First-principles data

tetragonal YPO<sub>4</sub> by PET-OMAD-S (machine-learned potential) => volume 11.9 Å³/atom; vs experiment: volume = 11.87 Å³/atom (diffraction)
rock-salt LaS [Fm-3m, cubic] by PBE => volume 25.4 Å³/atom; vs experiment: volume = 25.08 Å³/atom (diffraction)
tetragonal ZnHgSe<sub>2</sub> [P-4m2, tetragonal] by revPBE+D3 => volume 25.1 Å³/atom
rock-salt ScSe, uniaxial [110] strain of +1.5% by PBE => volume 20.7 Å³/atom; vs experiment: unstrained ScSe (Fm-3m): volume = 20.09 Å³/atom (diffraction)
rhombohedral Ba<sub>2</sub>NH [R-3m, rhombohedral] by PET-OMat-S (machine-learned potential) => volume 24.7 Å³/atom; vs experiment: volume = 23.97 Å³/atom (293 K, diffraction)
cubic Ba [Im-3m, cubic], at 6 GPa by PET-OMAD-S (machine-learned potential) => volume 37.9 Å³/atom; vs experiment: Ba (Im-3m) at ambient pressure: volume = 63.44 Å³/atom (300 K, diffraction)
anatase TiO<sub>2</sub> by vdW-DF-cx => volume 11.4 Å³/atom; vs experiment: volume = 11.37 Å³/atom (298 K, diffraction)
zinc-blende CuBr, at 0.5 GPa by SevenNet-0 (machine-learned potential) => volume 22.9 Å³/atom; vs experiment: CuBr (F-43m) at ambient pressure: volume = 23.09 Å³/atom (diffraction)
tetragonal TiMoC [I-4m2, tetragonal] by r2SCAN => volume 12.9 Å³/atom
trigonal BeZn<sub>2</sub>Cu<sub>3</sub> [P-3m1, trigonal] by PBEsol => volume 11.5 Å³/atom
rock-salt NaBr [Fm-3m] by LDA => volume 24.3 Å³/atom; vs experiment: volume = 26.65 Å³/atom (305 K, diffraction)
rock-salt CaS [Fm-3m], at 1 GPa by r2SCAN => volume 22.8 Å³/atom; vs experiment: CaS (Fm-3m) at ambient pressure: volume = 23.03 Å³/atom (diffraction)
B2 MgAg [Pm-3m, cubic], at 10 GPa by LDA => volume 15.4 Å³/atom; vs experiment: MgAg (Pm-3m) at ambient pressure: volume = 18.16 Å³/atom (diffraction)
BaSi [Cmcm] by PET-OMAD-S (machine-learned potential) => volume 30.2 Å³/atom; vs experiment: volume = 30.97 Å³/atom (diffraction)
Al2GaN3 [I4/mmm] by PBE => volume 8.9 Å³/atom
cubic ZnS, ε<sub>biax</sub> = +1.6% in the (001) plane by PBEsol => volume 19.4 Å³/atom; vs experiment: unstrained ZnS (F-43m): volume = 19.84 Å³/atom (diffraction)
trigonal K<sub>2</sub>PdC<sub>2</sub> [P-3m1, trigonal] by PET-OMat-S (machine-learned potential) => volume 24.7 Å³/atom
HfTiCN [P3m1] by r2SCAN => volume 11.4 Å³/atom
O3-lithium cobalt dioxide, at 15 GPa by PBEsol => volume 7.3 Å³/atom; vs experiment: LiCoO2 (R-3m) at ambient pressure: volume = 8.04 Å³/atom (298 K, diffraction)
tetragonal Hf<sub>2</sub>Ge [I4/mcm, tetragonal] by r2SCAN => volume 19.2 Å³/atom
TiAlRu2 [P4/mmm] by SevenNet-l3i5 (machine-learned potential) => volume 14.2 Å³/atom
B2 TiAl by WC => volume 15.8 Å³/atom
tetragonal K<sub>2</sub>PdBr<sub>4</sub> [P4/mmm, tetragonal] by LDA => volume 30.2 Å³/atom; vs experiment: volume = 33.79 Å³/atom (diffraction)
rhombohedral LiCoSe<sub>2</sub> [R-3m, rhombohedral] by PBEsol => volume 16.4 Å³/atom
cubic Mg<sub>4</sub>RhAu<sub>3</sub> [Im-3m, cubic] by PBEsol => volume 16.5 Å³/atom
hexagonal La2O3 [P-3m1], at 6 GPa by r2SCAN => volume 15.6 Å³/atom; vs experiment: La2O3 (Ia-3) at ambient pressure: volume = 18.62 Å³/atom (diffraction)
cubic Na<sub>2</sub>O [Fm-3m, cubic], uniaxial [001] strain of -3% by optB88-vdW => volume 13.8 Å³/atom; vs experiment: unstrained Na2O (Fm-3m): volume = 14.25 Å³/atom (diffraction)
tetragonal Al [I4/mmm, tetragonal] by PBEsol => volume 16.2 Å³/atom; vs experiment: Al (Fm-3m): volume = 16.41 Å³/atom (diffraction)
VGa2 [P6/mmm] by PBEsol => volume 14.1 Å³/atom
B2 ScAg [Pm-3m, cubic], at 10 GPa by r2SCAN => volume 18.2 Å³/atom; vs experiment: ScAg (Pm-3m) at ambient pressure: volume = 19.86 Å³/atom (diffraction)
trigonal GaBP<sub>2</sub> [P3m1, trigonal] by PBEsol+D3 => volume 15.6 Å³/atom
zinc-blende CdTe [F-43m], +0.5% biaxial strain in the (001) plane by PBE => volume 36.4 Å³/atom; vs experiment: unstrained CdTe (F-43m): volume = 34.01 Å³/atom (diffraction)